First-principles data

compound  space group  lab value  theory  cell volume per atom [A^3/atom]
LiPd2Al  Fm-3m, #225  -  r²SCAN  13.4
zinc dichloride  P3121, #152  ZnCl2 (P21/c): volume 25.10 Å³/atom (diffraction)  GGA-PBEsol  25.6
thallium(I) tungstate  C2/m, #12  -  r²SCAN  19.8
Ba2Pd4Sb2S  P-3m1, #164  -  r²SCAN  24.6
Cs2ReCl6  Fm-3m  volume 29.96 Å³/atom (diffraction)  r2SCAN+rVV10  29.2
ordered SbI1.5Cl1.5  R3, #146  -  r2SCAN+rVV10  38.3
RbIBr2  R-3m  -  rev-vdW-DF2  36.5
hafnium dioxide  P42/nmc, #137  HfO2 (P21/c): volume 11.53 Å³/atom (diffraction)  r²SCAN  11.1
RbK2CuS2  C2/c, #15  -  r2SCAN+rVV10  30.9
CsNaPdP2  C2/m, #12  -  r2SCAN+rVV10  30.9
Y4CI5  C2/m, #12  -  r2SCAN+rVV10  30.4
Ba3Au  Immm, #71  -  GGA-PBEsol  50.4